First-principles data

Task: estimate the PET-MAD-S 1.6+D3(BJ) (machine-learned potential) result for ZrSSe in P3m1.
Answer: mean atomic volume 24.1 Å^3/atom

Q: What does r2SCAN+D3(BJ) give for SnPtS2Te2 in P3m1 (+2% (0001) biaxial strain)?
A: The mean atomic volume is 25.2 Å^3/atom.

Task: estimate the PET-OMAD-S (machine-learned potential) result for Ag3Ga intermetallic in P-6m2.
Answer: mean atomic volume 16.5 Å^3/atom

Task: estimate the HSE06 result for SrCu3S2O2 in Amm2 (remark: doubtful: it relaxed to a cell whose proportions differ from the given one's by over 8%).
Answer: mean atomic volume 17.3 Å^3/atom

Task: estimate the PET-OMAD-S+D3(BJ) (machine-learned potential) result for rubidium dichloroiodate in P6_3/mmc.
Answer: mean atomic volume 42.9 Å^3/atom

Task: estimate the MACE-MPA-0 (machine-learned potential) result for magnesium metastannate in Cmcm.
Answer: mean atomic volume 11.2 Å^3/atom

Q: What does r²SCAN give for Ba2CoIn intermetallic in R3m?
A: The mean atomic volume is 40.2 Å^3/atom.

Q: What does EAM (force field) give for TiNiCuAl intermetallic in F-43m (at a pressure of 4 GPa)?
A: The mean atomic volume is 13.6 Å^3/atom.

Q: What does LDA give for YZr5Al4 in P4/mmm?
A: The mean atomic volume is 19.5 Å^3/atom.

Q: What does PBEsol give for CaB2HfO6 in R-3c (-2.4% biaxial strain in the (0001) plane)?
A: The mean atomic volume is 11.0 Å^3/atom.

Q: What does PET-OMAD-S (machine-learned potential) give for antifluorite dipotassium selenide?
A: The mean atomic volume is 36.8 Å^3/atom.
In experiments on it, the volume is 37.69 Å³/atom (diffraction).

Task: estimate the WC result for AgAuICl in Cm.
Answer: mean atomic volume 32.9 Å^3/atom

Q: What does PBEsol give for cadmium(II) telluride in R3m?
A: The mean atomic volume is 34.2 Å^3/atom.
Measurements on CdTe (F-43m) find a volume of 34.01 Å³/atom (diffraction).

Q: What does PBEsol give for PtZnGe4N4 in P42/mcm?
A: The mean atomic volume is 31.2 Å^3/atom.

Task: estimate the HISS result for ordered In0.75Al0.25P0.25As0.75 in R3m ([1-100] axis strained uniaxially by +3%).
Answer: mean atomic volume 26.2 Å^3/atom

Task: estimate the PBEsol result for Rb2AsCl5 in I4mm.
Answer: mean atomic volume 30.6 Å^3/atom

Task: estimate the PBEsol result for the indium gallium aluminum nitride InGaAl4N6 in P3m1.
Answer: mean atomic volume 11.4 Å^3/atom

Q: What does PET-MAD-S 1.6 (machine-learned potential) give for PbSi4C5 in P3m1?
A: The mean atomic volume is 11.9 Å^3/atom.

Q: What does r2SCAN+D3(BJ) give for sulphuryl chloride in Fdd2 (at a pressure of 2 GPa)?
A: The mean atomic volume is 18.6 Å^3/atom.

Q: What does r2SCAN+D3(BJ)-ATM give for Th2NAsO in P3m1 (+1.5% biaxial strain in the (0001) plane)?
A: The mean atomic volume is 20.2 Å^3/atom.

Q: What does SevenNet-l3i5+D3(BJ) (machine-learned potential) give for BaBi2B2O7 in R32?
A: The mean atomic volume is 14.6 Å^3/atom.

Q: What does MACE-MPA-0 (machine-learned potential) give for W2MnCo3Ga2 in I4mm?
A: The mean atomic volume is 12.6 Å^3/atom.

Q: What does r2SCAN+D3(BJ)-ATM+SOC give for ZrTe2 in R-3m (at 3 GPa)?
A: The mean atomic volume is 29.3 Å^3/atom.

Task: estimate the PBEsol result for Mg2Pd3Sb in C2/m.
Answer: mean atomic volume 16.3 Å^3/atom

Q: What does r²SCAN give for Y4P3Se in I4/mmm?
A: The mean atomic volume is 23.1 Å^3/atom.

Q: What does r²SCAN give for Ti2WAl9 intermetallic in Fmmm?
A: The mean atomic volume is 15.3 Å^3/atom.

Q: What does r2SCAN+rVV10 give for WOBr3 in C2/m?
A: The mean atomic volume is 24.8 Å^3/atom.

Q: What does optB86b-vdW give for the magnesium mercury iodide Mg2HgI4 in R-3m?
A: The mean atomic volume is 35.2 Å^3/atom.

Task: estimate the r²SCAN result for the hafnium zirconium carbide Hf2Zr2C in P-3m1.
Answer: mean atomic volume 19.2 Å^3/atom

Task: estimate the r2SCAN+D3(BJ) result for SrBiPO6 in P312.
Answer: mean atomic volume 13.3 Å^3/atom

Task: estimate the r²SCAN result for Sr2Pd intermetallic in Fm-3m.
Answer: mean atomic volume 34.6 Å^3/atom

Q: What does LDA give for Sb4Se2S in R-3m (at a pressure of 1.5 GPa)?
A: The mean atomic volume is 25.2 Å^3/atom.